Q: What does DFT-HSE06 give for CrInZnS₄ [Imma, #74]?
A: The optical dielectric constant is 6.78, the optical index n is 2.60, the n_max − n_min is 0.081, the R (below E_g) is 0.198 and the high-frequency polarizability α_∞ is 21.7 Å³ per formula unit.

Task: estimate the r2SCAN+U and HSE06 result for V₆Fe₄Mn₃O₂₄ [P-1, #2].
Answer: optical dielectric constant 4.55, ε_ion 9.21, optical index n 2.13, n_max − n_min 0.058, R (below E_g) 0.131 and high-frequency polarizability α_∞ 60.9 Å³ per formula unit

Q: What does DFT-HSE06 give for AlCsSiO₄ [Pna2₁, #33]?
A: The optical dielectric constant is 2.46, the optical index n is 1.57, the n_max − n_min is 0.001, the R (below E_g) is 0.049 and the high-frequency polarizability α_∞ is 8.97 Å³ per formula unit.
As measured, AlCsSiO4 (phase not stated) has a refractive index of 1.574 (at 589 nm, optically isotropic).

Q: What does r2SCAN and HSE06 give for Bi₂CeLi₃ [P-3m1, #164]?
A: The optical dielectric constant is 14.2, the ε_ion is 12.1, the optical index n is 3.77, the n_max − n_min is 0.019, the R (below E_g) is 0.338 and the high-frequency polarizability α_∞ is 28.3 Å³ per formula unit.

Task: estimate the DFT-HSE06 result for cobalt(II) orthovanadate (Co₃V₂O₈) [Cmc2₁, #36].
Answer: optical dielectric constant 4.72, optical index n 2.17, n_max − n_min 0.038, R (below E_g) 0.136 and high-frequency polarizability α_∞ 19.0 Å³ per formula unit

Task: estimate the DFT-r2SCAN result for tungstia (WO₃) [P6₃cm, #185] (remark: has imaginary modes).
Answer: optical dielectric constant 4.74, optical index n 2.18, n_max − n_min 0.060, R (below E_g) 0.137, high-frequency polarizability α_∞ 8.00 Å³ per formula unit and maximum polar LO phonon wavenumber 1055 cm⁻¹
Experiment gives WO3 (P21/c) an electronic permittivity of 5 (300 K), a refractive index of 2.3 and a size of the birefringence of 0.42 (single crystal, 298 K, maximum birefringence, modified Chaulnes method).

Q: What does DFT-HSE06 give for silver tetrafluoroaurate (AgAuF₄) [I4/mcm, #140]?
A: The optical dielectric constant is 3.14, the optical index n is 1.77, the n_max − n_min is 0.142, the R (below E_g) is 0.077 and the high-frequency polarizability α_∞ is 8.77 Å³ per formula unit.

Task: estimate the DFT-HSE06 result for scheelite erbium vanadate.
Answer: optical dielectric constant 4.35, optical index n 2.09, n_max − n_min 0.090, R (below E_g) 0.124 and high-frequency polarizability α_∞ 8.67 Å³ per formula unit

Task: estimate the DFT-HSE06 result for trirutile magnesium ditantalate.
Answer: optical dielectric constant 4.37, optical index n 2.09, n_max − n_min 0.091, R (below E_g) 0.125 and high-frequency polarizability α_∞ 13.0 Å³ per formula unit
Measurements on MgTa2O6 (P42/mnm) find a refractive index of 2.07 (in the basal plane, direct focusing in a polarizing microscope).

Task: estimate the DFT-HSE06 result for Au₂PdF₈ [P2₁/c, #14].
Answer: optical dielectric constant 3.01, optical index n 1.73, n_max − n_min 0.298, R (below E_g) 0.072 and high-frequency polarizability α_∞ 15.1 Å³ per formula unit

Task: estimate the DFT-HSE06 result for SrCrAs₂O₈ [C2/m, #12].
Answer: optical dielectric constant 3.77, optical index n 1.94, n_max − n_min 0.241, R (below E_g) 0.102 and high-frequency polarizability α_∞ 18.2 Å³ per formula unit

Q: What does DFT-r2SCAN give for WIn₆O₁₂ [R-3, #148]?
A: The optical dielectric constant is 4.83, the ε_ion is 30.9, the optical index n is 2.20, the n_max − n_min is 0.062, the R (below E_g) is 0.140 and the high-frequency polarizability α_∞ is 31.3 Å³ per formula unit.